DFT (r2SCAN) gives Ca2HfNbN4 (P2/m, no. 10) a bare intraband plasma frequency ħω_p of 4.08 eV, a minimum unscreened ħω_p over polarizations of 3.65 eV, a lowest plasmon energy ħω_pl of 1.60 eV, a transparency window width above the plasmon energy of 0.77 eV, a solar absorptance αs (opaque) of 63 % and a VLT (10 nm film) of 80 %.
DFT (r2SCAN) predicts that Mg2PdPt (Fm-3m, no. 225) has a bare intraband plasma frequency ħω_p of 7.26 eV, a lowest plasmon energy ħω_pl of 15.16 eV, a Q_LSP (−ε′/ε″) at 633 nm of 0.97, a solar absorptance αs (opaque) of 25 %, a VLT (10 nm film) of 35 % and an average interband contribution to Im(ε) in the 800–2500 nm range of 22.
DFT (r2SCAN) gives La2InGa3 (Fmmm) a bare intraband plasma frequency ħω_p of 3.57 eV, a minimum unscreened ħω_p over polarizations of 3.10 eV, a lowest plasmon energy ħω_pl of 12.59 eV, a solar absorptance αs (opaque) of 51 %, a VLT (10 nm film) of 30 % and a spectral extent of optical hyperbolicity of 0.00 eV.
DFT (r2SCAN) gives Ti3Ni12Sn (P4/mmm, no. 123) a bare intraband plasma frequency ħω_p of 2.08 eV, a minimum unscreened ħω_p over polarizations of 1.57 eV, a lowest plasmon energy ħω_pl of 14.88 eV, a Q_LSP (−ε′/ε″) at 633 nm of 0.19, a solar absorptance αs (opaque) of 35 % and a VLT (10 nm film) of 12 %.
DFT (r2SCAN) gives Ca2AgAu6 (P-3m1, no. 164) a bare intraband plasma frequency ħω_p of 5.04 eV, a minimum unscreened ħω_p over polarizations of 4.35 eV, a Q_LSP (−ε′/ε″) at 633 nm of 1.2, a solar absorptance αs (opaque) of 31 %, a VLT (10 nm film) of 40 % and a spectral extent of optical hyperbolicity of 0.00 eV.
DFT (r2SCAN) gives MgIr3P2 (C2/m) a bare intraband plasma frequency ħω_p of 2.93 eV, a minimum unscreened ħω_p over polarizations of 1.68 eV, a lowest plasmon energy ħω_pl of 22.64 eV, a solar absorptance αs (opaque) of 51 %, a VLT (10 nm film) of 25 % and a spectral extent of optical hyperbolicity of 0.00 eV.
DFT (r2SCAN) gives La2MgAg4Sn3 (P-4m2, no. 115) a bare intraband plasma frequency ħω_p of 3.66 eV, a minimum unscreened ħω_p over polarizations of 3.25 eV, a lowest plasmon energy ħω_pl of 11.26 eV, a solar absorptance αs (opaque) of 45 %, a VLT (10 nm film) of 27 % and a spectral extent of optical hyperbolicity of 0.00 eV.
DFT (r2SCAN) predicts that NaLi5Sn4 (R3m) has a bare intraband plasma frequency ħω_p of 2.74 eV, a minimum unscreened ħω_p over polarizations of 2.45 eV, a lowest plasmon energy ħω_pl of 12.06 eV, a solar absorptance αs (opaque) of 50 %, a VLT (10 nm film) of 28 % and a spectral extent of optical hyperbolicity of 0.00 eV.
Experiment gives PtSi (Pnma) a plasma energy of 3.69 eV (film, IR ellipsometry). DFT (r2SCAN) predicts that PtSi (P6_3/mmc, no. 194) has a bare intraband plasma frequency ħω_p of 7.57 eV, a minimum unscreened ħω_p over polarizations of 6.51 eV, a lowest plasmon energy ħω_pl of 19.02 eV, a Q_LSP (−ε′/ε″) at 633 nm of 0.29, a solar absorptance αs (opaque) of 33 % and a VLT (10 nm film) of 32 %.
DFT (r2SCAN) predicts that TaAl28 (I-43m, no. 217) has a bare intraband plasma frequency ħω_p of 4.79 eV, a lowest plasmon energy ħω_pl of 16.23 eV, a Q_LSP (−ε′/ε″) at 633 nm of 1.6, a solar absorptance αs (opaque) of 13 %, a VLT (10 nm film) of 7 % and an average interband contribution to Im(ε) in the 800–2500 nm range of 157.
DFT (r2SCAN) gives RuPtZnAl (F-43m) a bare intraband plasma frequency ħω_p of 6.12 eV, a lowest plasmon energy ħω_pl of 8.63 eV, a solar absorptance αs (opaque) of 43 %, a VLT (10 nm film) of 31 % and an average interband contribution to Im(ε) in the 800–2500 nm range of 14.
DFT (r2SCAN) gives TaMnFe4 (F-43m, no. 216) a bare intraband plasma frequency ħω_p of 3.32 eV, a lowest plasmon energy ħω_pl of 9.51 eV, a solar absorptance αs (opaque) of 40 %, a VLT (10 nm film) of 17 % and an average interband contribution to Im(ε) in the 800–2500 nm range of 45.
DFT (r2SCAN) gives L12 MnPt3 (Pm-3m, no. 221) a bare intraband plasma frequency ħω_p of 6.28 eV, a Q_LSP (−ε′/ε″) at 633 nm of 0.17, a solar absorptance αs (opaque) of 35 %, a VLT (10 nm film) of 19 % and an average interband contribution to Im(ε) in the 800–2500 nm range of 36.
DFT (r2SCAN) predicts that SrAgIn11 (C2/m, no. 12) has a bare intraband plasma frequency ħω_p of 4.96 eV, a minimum unscreened ħω_p over polarizations of 4.76 eV, a lowest plasmon energy ħω_pl of 10.81 eV, a Q_LSP (−ε′/ε″) at 633 nm of 1.3, a solar absorptance αs (opaque) of 18 % and a VLT (10 nm film) of 14 %.
DFT (r2SCAN) gives La2RhCuAs2O2 (P-4m2) a bare intraband plasma frequency ħω_p of 3.57 eV, a minimum unscreened ħω_p over polarizations of 0.49 eV, a lowest plasmon energy ħω_pl of 1.61 eV, a transparency window width above the plasmon energy of 0.00 eV, a solar absorptance αs (opaque) of 60 % and a VLT (10 nm film) of 51 %.
DFT (r2SCAN) predicts that Mg5ZrPd6 (Immm, no. 71) has a bare intraband plasma frequency ħω_p of 4.77 eV, a minimum unscreened ħω_p over polarizations of 4.35 eV, a lowest plasmon energy ħω_pl of 12.27 eV, a Q_LSP (−ε′/ε″) at 633 nm of 0.60, a solar absorptance αs (opaque) of 32 % and a VLT (10 nm film) of 30 %.